## MnGa2S4 (space group R3m)
PBE+D3(BJ) results
cell volume per atom: 19.9 A^3/atom
observed: MnGa2S4 (C2/c): volume 20.77 Å³/atom (diffraction)

## Ni$_{3}$FeAg$_{2}$O$_{8}$ (space group #166)
MACE-MPA-0 (machine-learned potential) results
stiffness matrix element C44: 26.68 GPa
highest Γ-point phonon frequency of the simulation cell: 520.7 cm^-1
Hill-averaged Poisson ratio: 0.395
aggregate compressional wave velocity V$_{P}$: 5.441 km s⁻¹
v$_{t}$ (polycrystal): 2.268 km s⁻¹
Debye temperature (elastic): 338.4 K